[SevenNet-0 (machine-learned potential)] HoTiGe in No. 129: volume = 21 A^3/atom [experimental value: volume 20.34 Å³/atom (diffraction)]
[r2SCAN+rVV10] Sn₂Ge₂SeSTe₂ in No. 6: volume = 27 A^3/atom
[MACE-MPA-0 (machine-learned potential)] V2B3 in Cmcm: volume = 8 A^3/atom [experimental value: volume 8.41 Å³/atom (diffraction)]
[PBEsol] AgAsSe in Pnma: volume = 25 A^3/atom
[MACE-MPA-0 (machine-learned potential)] GeO2 in I41/amd: volume = 11 A^3/atom [experimental value: GeO2 (P42/mnm): volume 9.23 Å³/atom (diffraction)]
[PBEsol] VMnCr in No. 67, (2+2) SL: volume = 11 A^3/atom
[PBEsol] Rh₈CuNi in No. 129, (2+2) SL: volume = 13 A^3/atom
[PBEsol] NiAs-type AlAs: volume = 18 A^3/atom [experimental value: AlAs (F-43m): volume 22.67 Å³/atom (diffraction)]